Compound, Space group, System, Functional, Remark, Result, experiment
W₃VS₆Se₂, No. 44, "neutral Se-on-W antisite defect (Se(W)) (next to 6 S), pure-element reservoirs, 24-atom supercell", DFT (r2SCAN), doubtful: it includes the strain energy of another functional's geometry, E_f 5.3 eV, -
ordered Cd₀.₄Hg₀.₆Te, No. 44, "(100) surface plane, 6.9 Å thick film", hybrid DFT (HSE06), -, electron affinity χ 3.8 eV, -
PtTe, No. 131, "(101) surface plane, 10.2 Å thick film", r²SCAN+SOC, -, E_vac − E_VBM 5.0 eV, -
ordered Hf₀.₅Zr₀.₅Re₂, No. 186, -, rSCAN, doubtful: it includes the strain energy of another functional's geometry, energy relative to the composition-weighted average of HfRe₂ and ZrRe₂ in their P63/mmc forms 1.700 meV atom⁻¹, -
CsLiTeCl6, P312, "(11-20) surface, 6.6 Å film", DFT-PBEsol, -, computed minimum vertical band gap 1.475 eV, -
Zr₄AlC₂Sb, No. 187, "neutral vacancy on the Sb sublattice (V(Sb)), 32 atoms per supercell", LAK, -, D(E) averaged from about 0.4 eV below to about 0.4 eV above EF 0.423 states/eV per atom, -
Ti₃MoIr, No. 63, -, DFT (r2SCAN), -, cell volume per atom 15 Å³/atom, -
BaTb₂PdO₅, No. 127, -, DFT-PBEsol, -, lattice constant a 6.505 angstrom; length of lattice vector c 5.837 angstrom, "a = 6.575, c = 5.856 Å (diffraction)"
Y3C, Immm, "(010) surface, 5.0 Å film", r²SCAN+SOC, -, WF 2.7 eV, -
KLi2As, R-3m, -, hybrid DFT (HSE06), -, computed minimum vertical band gap 1.065 eV; hole effective mass (harmonic mean over directions) 0.385 m0, -
ordered In₀.₅Ga₀.₅P₀.₂₅Sb₀.₇₅, No. 166, "(112̄0) surface plane, 7.9 Å thick film", DFT-PBEsol, -, surface energy γ 0.5 J/m2, -
LaYPd4Al2, P-6m2, -, vdW-DF3-opt1, -, D(E) averaged from about 0.4 eV below to about 0.4 eV above EF 0.548 states/eV per atom, -
TiRh₂Si, No. 139, "neutral Ti-on-Rh antisite defect (Ti(Rh)), 32 atoms per supercell", r²SCAN+rVV10, -, D(E) averaged from about 0.4 eV below to about 0.4 eV above EF 0.425 states/eV per atom, -
CsRb2Mg12As9, Cmmm, -, DFT-PBEsol, -, formation energy -0.6 eV/atom, -
GaGeSe, No. 166, -, DFT (LDA), -, lowest optical phonon frequency at Γ (imaginary shown as negative) 44.79 1/cm, -
Hf₄InTe₈, No. 166, "neutral interstitial In (Inᵢ), 26 atoms per supercell", DFT-PBEsol, -, D(E) averaged from about 0.4 eV below to about 0.4 eV above EF 0.402 states/eV per atom, -